C2 Ge3 (space group Imm2), neutral H_i, supercell of 30 atoms, under germanium-rich conditions | HSE06 hybrid DFT (remark: doubtful: it includes the strain energy of another functional's geometry) | defect formation enthalpy ΔH_f: 1.48 eV
Br1 K5 O2 Pd1 (space group P4/mmm), neutral Br_Pd, 36-atom simulation cell | DD-r2SCANH | computed width of the largest electronic gap close to E_F: 1.733 eV | computed highest occupied to lowest unoccupied eigenvalue gap: 0.000 eV | cell spin magnetic moment: 1 Bohr magnetons | maximum site-projected spin moment: 0.027 Bohr magnetons
Ba1 O1 (space group P42/mnm) | DFT (PBEsol) | ΔE_f: -2.57 eV per atom; vs expt.: Ba1 O1 (Fm-3m): formation enthalpy -553.5 kJ/mol
Mg3Zn3S5Se (space group Cm) | HSE06 hybrid DFT | a-axis lattice constant: 6.836 Å | lattice parameter b: 11.88 Å | unit cell dimension c: 6.843 Å
ordered Ba0.5Sr0.5Au2 (space group P6/mmm), neutral V_Au, 24-site supercell, all Δμ = 0 relative to the elemental phases | MACE-MPA-0 (machine-learned potential) | defect formation enthalpy ΔH_f: 0.99 eV
ordered Si0.5Ge0.5 (space group P4122), P_Si, sublattice concentration 1/32 | DFT-LDA (remark: doubtful: it includes the strain energy of another functional's geometry) | ΔE_sub: 0.21 eV
Rb2PdI2Br4 (space group I4/mmm), neutral Br vacancy, 36-atom cell | AM05 | cell spin magnetic moment: 1 Bohr magnetons | maximum site-projected spin moment: 0.395 Bohr magnetons
SrCu2O2 (space group I41/amd) | HSE06 hybrid DFT | computed width of the largest electronic gap close to E_F: 3.225 eV | computed highest occupied to lowest unoccupied eigenvalue gap: 3.225 eV; vs expt.: band gap 3.3 eV
TlIO3 (space group R3m), neutral I-on-Tl antisite, 45-atom cell | DFT (PBEsol) | computed width of the largest electronic gap close to E_F: 1.741 eV | computed highest occupied to lowest unoccupied eigenvalue gap: 0.199 eV
Fe2 Nb2 O7 (space group C2/m), (110) surface plane, 10.0 Å thin film | r2SCAN meta-GGA | average distance from each atom to its closest neighbor: 1.900 Å | height difference between the highest and lowest nuclei in the film: 9.227 Å | shortest interatomic distance: 1.853 Å
Cu8 Mg3 Y1 (space group Cm), neutral V_Cu (site 2 of 4), 36-site supercell, all Δμ = 0 relative to the elemental phases | DFT-LDA (remark: doubtful: it includes the strain energy of another functional's geometry) | defect formation enthalpy ΔH_f: 1.57 eV
AgAuInBSe4 (space group I-4) | PBEsol+D3(BJ) (remark: doubtful: it includes the strain energy of another functional's geometry) | ΔE_f: -0.08 eV per atom
Cd1 Se3 Zn2 (space group P3m1) | DFT (PBEsol) | a-axis lattice constant: 4.082 Å | unit cell dimension c: 10.09 Å
Ir1 Na1 S2 (space group P-3m1), (10-10) surface plane, 9.4 Å thin film | HSE06 hybrid DFT | conduction band minimum below the vacuum level: 4.19 eV
Au4 Si4 Y3 (space group Immm), neutral Si_Au (4-fold site), 33-atom simulation cell | r2SCAN meta-GGA | average outward displacement of the defect's nearest neighbors: -0.026 Å | maximum host-atom displacement: 0.062 Å
La2 Ni3 Pt1 Si4 (space group P-4m2) | SevenNet-0 (machine-learned potential) | average volume per atom: 16.8 A^3/atom